GGA-PBE run on Sn2PbBaO6 (space group Amm2), +1.6% biaxial strain in the (001) plane finished: lattice constant a = 8.446 Å, b = 5.973 Å, unit-cell parameter c = 5.860 Å, density = 7.616 g/cm^3, average nearest-neighbor distance ⟨d_NN⟩ = 2.197 Å, distance from lead to the closest atom in its first coordination shell = 2.407 Å
GGA-PBEsol run on Ta2CrV2N5 (space group P3m1) finished: lattice constant a = 2.815 Å, unit-cell parameter c = 13.51 Å, density = 10.49 g/cm^3, average nearest-neighbor distance ⟨d_NN⟩ = 2.088 Å, distance from nitrogen to the closest atom in its first coordination shell = 2.049 Å, longest N–X distance (X = first-shell neighbor) = 2.188 Å
GGA-PBEsol run on MoWTe4, nanosheet finished: lattice constant a = 3.424 Å, b = 6.262 Å, average nearest-neighbor distance ⟨d_NN⟩ = 2.724 Å, thickness between the outermost atoms = 4.138 Å, distance from tungsten to the closest atom in its first coordination shell = 2.687 Å, longest W–X distance (X = first-shell neighbor) = 2.833 Å
GGA-PBEsol run on Li2BiAsO6 (space group R3) finished: lattice constant a = 5.188 Å, unit-cell parameter c = 14.15 Å, density = 5.945 g/cm^3, average nearest-neighbor distance ⟨d_NN⟩ = 1.926 Å
GGA-PBE run on Si2N2O (space group Cmc21), -2% uniaxial strain along [100] finished: lattice constant a = 8.786 Å, b = 5.582 Å, unit-cell parameter c = 4.907 Å, density = 2.765 g/cm^3, average nearest-neighbor distance ⟨d_NN⟩ = 1.671 Å, distance from silicon to the closest atom in its first coordination shell = 1.630 Å [lab value: Si2N2O (Cmc21): a = 8.843, b = 5.473, c = 4.835 Å (on the paper's own axes); unstrained Si2N2O (sinoite, Cmc21): density 2.84 g/cm³ (calculated density)]
GGA-PBEsol run on rhombohedral TiBaO3 (space group R3m), +0.8% uniaxial strain along [0001] finished: lattice constant a = 5.653 Å, unit-cell parameter c = 7.011 Å, density = 5.987 g/cm^3, average nearest-neighbor distance ⟨d_NN⟩ = 2.059 Å, distance from oxygen to the closest atom in its first coordination shell = 1.879 Å, longest O–X distance (X = first-shell neighbor) = 1.879 Å [lab value: unstrained TiBaO3 (P4mm): density 6.017 g/cm³; unstrained TiBaO3 (R3m): a = 5.656, c = 6.953 Å (diffraction)]
GGA-PBEsol run on Co3RuSi8 (space group C2/m) finished: lattice constant a = 12.61 Å, b = 3.776 Å, unit-cell parameter c = 6.644 Å, density = 5.332 g/cm^3, average nearest-neighbor distance ⟨d_NN⟩ = 2.304 Å, ∠(a, c) of the conventional cell = 98.26 degrees
PBE+D3(BJ) run on Ga2SeTe2 (space group R-3m) finished: lattice constant a = 3.970 Å, unit-cell parameter c = 26.62 Å, density = 6.492 g/cm^3, average nearest-neighbor distance ⟨d_NN⟩ = 2.738 Å
GGA-PBEsol run on GeSi5 (space group P2/m), at 1 GPa finished: lattice constant a = 6.672 Å, b = 3.857 Å, unit-cell parameter c = 9.434 Å, density = 2.914 g/cm^3, average nearest-neighbor distance ⟨d_NN⟩ = 2.349 Å, distance from germanium to the closest atom in its first coordination shell = 2.376 Å
PBE+D3(BJ) run on Ga2B3N4P (space group R3m) finished: lattice constant a = 2.689 Å, unit-cell parameter c = 43.77 Å, density = 4.706 g/cm^3, average nearest-neighbor distance ⟨d_NN⟩ = 1.706 Å
GGA-PBEsol run on SnPb4Se5 (space group I4/mmm), +3% biaxial strain in the (001) plane finished: lattice constant a = 4.421 Å, unit-cell parameter c = 30.23 Å, density = 7.543 g/cm^3, average nearest-neighbor distance ⟨d_NN⟩ = 3.004 Å, distance from lead to the closest atom in its first coordination shell = 3.007 Å, longest Pb–X distance (X = first-shell neighbor) = 3.127 Å
GGA-PBE run on HfWO4 (space group P-42_1m) finished: lattice constant a = 4.928 Å, unit-cell parameter c = 6.007 Å, density = 9.707 g/cm^3, average nearest-neighbor distance ⟨d_NN⟩ = 2.007 Å